We ran HSE06 hybrid DFT on trigonal LaY2Ag3F12 (P3) and found that its calculated band gap is 4.79 eV.

When rhombohedral Na16Hg3Te8 (01-15) (R-3m) is calculated with r2SCAN meta-GGA, the surface energy is 0.24 J/m2.

We ran HSE06 hybrid DFT on triclinic AgMn12Se12At (P1) and found that its calculated band gap is 2.61 eV.

We ran G0W0@r²SCAN on tetragonal HgBeO2 (I-42d) and found that its calculated band gap by G0W0 is 1.55 eV.

Experiment gives Nb4O5 (P42/nmc) a volume of 11.83 Å³/atom (diffraction). We ran r²SCAN+rVV10 on tetragonal Nb4O5 (P4_2/nmc) and found that its volume is 11.8 Å³/atom.

When monoclinic Ba3FeMo2O12 (C2/c) is calculated with r²SCAN+U, the calculated band gap is 2.07 eV.

When tetragonal Zr2BeGe2SiSe (P4/nmm) is calculated with r2SCAN meta-GGA, the density is 6.21 g/cm³, the energy above competing phases is 69 meV/atom, the cohesive energy is 5.08 eV/atom and the states at Fermi level is 0.16 per eV per atom.

We ran HSE06 hybrid DFT on triclinic KLiCuPO4 (P1) and found that its calculated band gap is 4.07 eV.

We ran r²SCAN+rVV10 on monoclinic NdY3S6 (P2_1/m) and found that its shear modulus is 47 GPa and its Young's modulus is 119 GPa.

When Zn2Ta2NF11 (Cmme) is calculated with HSE06 hybrid DFT, the formation energy is -2.81 eV/atom.

When cubic Rb6Mo2O9 (Fm-3m) is calculated with r2SCAN meta-GGA, the shear modulus is 9 GPa and the Young's modulus is 24 GPa.

We ran r²SCAN+rVV10 on CsLiGa2Te2Se2 (C2/m) (temperature: 700, phases: crystal) and found that its volume of the crystal at 700 K, by ab initio dynamics is 33.16 Å³ per atom.